Calculated properties

Formula; Space group; Case; observed; Functional; Remark; Calculated band gap [eV]
Zr2Fe2Al; C2/m; -; -; PBEsol+DMFT; -; 0.00
cubic Sr4In6O12Te; I-43m; -; -; r2SCAN meta-GGA; -; 1.50
tetragonal CrCo4; I4/m; -; -; rVV10; doubtful; 0.00
monoclinic Sn5GeSi3C; Cm; -; -; SOGGA; -; 0.00
orthorhombic silicon disulfide; -; -; -; DD-PBE0; -; 5.00
monoclinic La2PBr2; C2/m; -; -; HISS; -; 0.00
trigonal BaSrCu2Ga2; P-3m1; -; -; HSE06 hybrid DFT; -; 0.00
stibnite (antimony sulfide); -; under biaxial strain of +3% in the (001) plane; unstrained Sb2S3 (Pnma): band gap = 1.63 eV (300 K, direct); TASK; -; 1.81
monoclinic LaSc2In2N5; C2/m; lattice fixed to that of YSc2In2N5; -; HSE06 hybrid DFT; -; 2.35
tetragonal LaAlSi; I41md; -; -; HSE03; -; 0.00
tetragonal MgHg2ZnTe4; P-4m2; -; -; DFT (PBEsol); -; 0.33
rhombohedral In2GaAl2Sb5; R3m; at p = 0.5 GPa; -; HSE12; -; 0.86
orthorhombic B2Se2ClF; Amm2; -; -; HSE06+D3; -; 3.18
hexagonal yttrium dialuminide (YAl2); P6/mmm; +2% equibiaxial strain in (0001), other strain components zero; unstrained YAl2 (Fd-3m): band gap = 0 eV (a metal, no gap); MS-B86bl; -; 0.00
monoclinic AlIn3P3Sb; Pm; uniaxial [100] strain of +1.2%; -; PBE0; -; 1.43
Ba2AgAu4Bi3; P-4m2; -; -; mBEEF; -; 0.00
Nb3Mo3Al2; Pmm2; -; -; r2SCAN+D3(BJ)+SOC; -; 0.00
tetragonal ZrCu2Ga; P4/mmm; -; -; BEEF-vdW; -; 0.00
cubic LiTaRuGe; F-43m; lattice fixed to that of LiTaRuSn; -; DD-r2SCANH; -; 1.14
post-perovskite calcium stannate; -; under uniaxial strain of +2% in the [100] direction, other dimensions fixed; unstrained CaSnO3 (perovskite, Pnma): optical gap = 4.44 eV; HSE06 hybrid DFT; -; 4.06
tetragonal Na2CdSiSe4; I-4; -; -; r2SCAN-L; -; 2.27
TiS3; Cmcm; +0.75% biaxial strain in the (010) plane; unstrained TiS3 (P21/m): band gap = 1.0 eV; HSE06+D3(BJ); -; 0.96
hexagonal CuZnGa; P-62m; lattice fixed to that of IrZnGa; -; HSE06 hybrid DFT; -; 0.00
BiP3S6; P21/m; -; -; DFT-LDA; -; 0.31
rhombohedral HfTiWC2; R3m; -; -; r2SCAN meta-GGA; -; 0.00
Sr2RuN2; I4/mmm; -; -; MS-B86bl; -; 0.00
BaAgGa3; I4mm; +1.6% biaxial strain in the (001) plane; -; r2SCAN+D3(BJ); -; 0.00
orthorhombic Ca2MgVO4; Cmmm; -; -; HISS; not the ground state; 4.09
rhombohedral FrRb2Ag3Sb2; R-3m; -; -; HSE06 hybrid DFT; -; 1.75
monoclinic tungsten ditelluride (WTe2); C2/m; -; WTe2 (6-layer polytype, Pmn21): band gap = 0.03 eV (film, doped, 2 layers, 10 K, ARPES); rev-vdW-DF2; -; 0.00
rhombohedral GaAlNP; R3m; -; -; sX-LDA; -; 0.00
hexagonal Fe6SiGe2; P-62m; -; -; HSE12; doubtful: it relaxed to a cell whose proportions differ from the given one's by over 8%; 0.00